{"compound": "YInGa2O6", "space_group": "R3", "method": "PBEsol", "remark": "doubtful", "hole eff. mass (directional harmonic avg.) [m0]": 3.402}
{"compound": "MoSSe", "space_group": "P-3m1", "method": "PBE+rVV10L", "ΔH_f [eV per atom]": -0.81}
{"compound": "cubic CsPbF3", "space_group": "Pm-3m", "experiment": "volume = 21.77 Å³/atom (diffraction)", "method": "MACE-MPA-0 (machine-learned potential)", "V/N [Å³/atom]": 23.7}
{"compound": "Al2SbAs", "space_group": "P-4m2", "method": "PBE", "mass per unit volume [g/cm^3]": 3.885, "mean distance to the closest neighbouring atom [Å]": 2.560, "lattice constant a [Å]": 4.230, "unit-cell parameter c [Å]": 5.986, "mean Al-site bond distance (CN = 4) [Å]": 2.593}
{"compound": "WZ AlAs", "system": "-0.75% uniaxial strain along [1-100]", "experiment": "unstrained AlAs (zincblende, F-43m): static permittivity = 10.1 (300 K)", "method": "LDA", "ε(0)": 11.4}
{"compound": "Sn3Sb2Te6", "space_group": "C2/m", "system": "+0.5% biaxial strain in the (010) plane", "method": "PET-OMAD-S (machine-learned potential)", "V/N [Å³/atom]": 31.9}
{"compound": "Ga8Se5S3", "space_group": "P3m1", "method": "MACE-MPA-0+D3(BJ) (machine-learned potential)", "C44 [GPa]": 11.88}
{"compound": "L12 TaCo3", "experiment": "volume = 12.36 Å³/atom (diffraction)", "method": "PBEsol", "V/N [Å³/atom]": 11.5}
{"compound": "B4N3As", "space_group": "P-6m2", "method": "PBE0", "remark": "doubtful", "computed lowest direct bandgap [eV]": 0.960}
{"compound": "ZnCuRh4O8", "space_group": "F-43m", "method": "PBE", "mass per unit volume [g/cm^3]": 6.951, "mean distance to the closest neighbouring atom [Å]": 2.039, "lattice constant a [Å]": 8.612, "mean Cu-site bond distance (CN = 4) [Å]": 2.053}
{"compound": "wurtzite GaAs", "space_group": "P63mc", "system": "+1.5% biaxial strain in the (0001) plane, other dimensions held", "experiment": "GaAs (P63mc): highest zone-centre phonon = 267 cm⁻¹ (nanostructure, Raman scattering at room temperature)", "method": "PET-OMAD-S (machine-learned potential)", "remark": "without LO-TO splitting", "maximum zone-center phonon frequency (no LO-TO splitting) [cm-1]": 244}
{"compound": "InGa4Sb5", "space_group": "Cm", "method": "SevenNet-l3i5 (machine-learned potential)", "V/N [Å³/atom]": 30.9}
{"compound": "Zn2SSe", "space_group": "P3m1", "system": "-3% biaxial strain in the (0001) plane", "method": "PBE", "strain perpendicular to the (0001) plane [%]": 1.748}
{"compound": "Y2V2O3S3", "space_group": "P-4m2", "method": "PW91", "computed energy gap [eV]": 0.00}
{"compound": "BaZnF4", "space_group": "R-3m", "experiment": "BaZnF4 (Cmc21): volume = 14.85 Å³/atom (295 K, diffraction)", "method": "PBE+D3(BJ)", "V/N [Å³/atom]": 15.4}
{"compound": "YTaO4", "space_group": "P21", "method": "revPBE", "hole eff. mass (directional harmonic avg.) [m0]": 1.880}
{"compound": "HgZn3S3Se", "space_group": "P3m1", "method": "MACE-MPA-0 (machine-learned potential)", "VRH shear modulus G [GPa]": 24.65, "VRH-averaged elastic modulus E [GPa]": 65.01, "C11 [GPa]": 91.89, "C12 [GPa]": 46.68, "C13 [GPa]": 36.15, "C33 [GPa]": 116.4}
{"compound": "NbIr3", "space_group": "Pm-3m", "system": "on the lattice of ZrIr3", "method": "PBE", "mean distance to the closest neighbouring atom [Å]": 2.812, "mean Nb-site bond distance (CN = 12) [Å]": 2.812}
{"compound": "TlGaO2", "space_group": "P4mm", "method": "LDA", "m_e* [m0]": 0.25}
{"compound": "HfGeO4", "space_group": "C2/m", "experiment": "HfGeO4 (I41/a): bulk modulus = 242 GPa", "method": "PBEsol", "bulk modulus [GPa]": 150}
{"compound": "W3MoS6Se2", "space_group": "Imm2", "system": "-1% biaxial strain in the (010) plane", "method": "PBE+D3(BJ)", "hole eff. mass (directional harmonic avg.) [m0]": 0.756, "strain energy E_s [meV atom⁻¹]": 3.355, "⟨σ_∥⟩ (tension positive) [GPa]": -2.888}
{"compound": "TiN", "system": "-0.5% uniaxial strain along [001]", "method": "LDA", "D(E) averaged from about 0.2 eV below to about 0.2 eV above E_F [states/eV per atom]": 0.395, "mean magnitude of the group velocity on the Fermi surface [10⁵ m/s]": 7.388, "strain energy E_s [meV atom⁻¹]": 0.444, "uniaxial normal stress (compression negative) [GPa]": -3.112}
{"compound": "BP", "space_group": "Fmm2", "experiment": "BP (F-43m): volume = 11.77 Å³/atom (diffraction)", "method": "rev-vdW-DF2", "V/N [Å³/atom]": 16.4}
{"compound": "Ag2In4Sn", "space_group": "I4mm", "system": "+1.6% biaxial strain in the (100) plane", "method": "PBE", "D(E) averaged from about 0.2 eV below to about 0.2 eV above E_F [states/eV per atom]": 0.432}